{"formula": "In₃KAs₂Te₂", "sg": "P-4m2", "xc": "PET-OMat-S (machine-learned potential)", "atomic volume [Å³/atom]": 36.8}
{"formula": "Cd2HgS2Se", "sg": "Cm", "xc": "DFT (r2SCAN)", "atomic volume [Å³/atom]": 26.7}
{"formula": "CuO", "sg": "P42/mmc", "xc": "vdW-DF-cx", "atomic volume [Å³/atom]": 10.9, "measured": "CuO (C2/c): volume 10.13 Å³/atom (diffraction)"}
{"formula": "BiIn", "sg": "P4₂/mnm", "xc": "DFT (PBEsol)", "atomic volume [Å³/atom]": 40.1, "measured": "BiIn (P4/nmm): volume 29.88 Å³/atom (diffraction)"}
{"formula": "MgPb2SnSe4", "sg": "C2/m", "case": "at 3 GPa", "xc": "rMS-RPBEl", "atomic volume [Å³/atom]": 25.7}
{"formula": "AgCu₃K₂Cs₂", "sg": "Pmm2", "xc": "DFT (r2SCAN)", "atomic volume [Å³/atom]": 37.1}
{"formula": "La₃PSeS", "sg": "C2", "xc": "DFT (PBEsol)", "atomic volume [Å³/atom]": 26.1}
{"formula": "W₂InCuO₈", "sg": "C2/c", "xc": "r2SCAN+D3(BJ)", "atomic volume [Å³/atom]": 11.5, "measured": "volume 11.68 Å³/atom (diffraction)"}
{"formula": "In₂H₂IBr₃", "sg": "P3m1", "xc": "optB88-vdW", "atomic volume [Å³/atom]": 23.2}
{"formula": "GeSi7C2", "sg": "R3m", "case": "at 6 GPa", "xc": "SG4", "atomic volume [Å³/atom]": 15.1}
{"formula": "Al₃GaInAs₅", "sg": "Imm2", "xc": "PET-MAD-S 1.6 (machine-learned potential)", "atomic volume [Å³/atom]": 23.9}
{"formula": "Zr3VC2N2", "sg": "P-6m2", "xc": "DFT (r2SCAN)", "atomic volume [Å³/atom]": 11.4}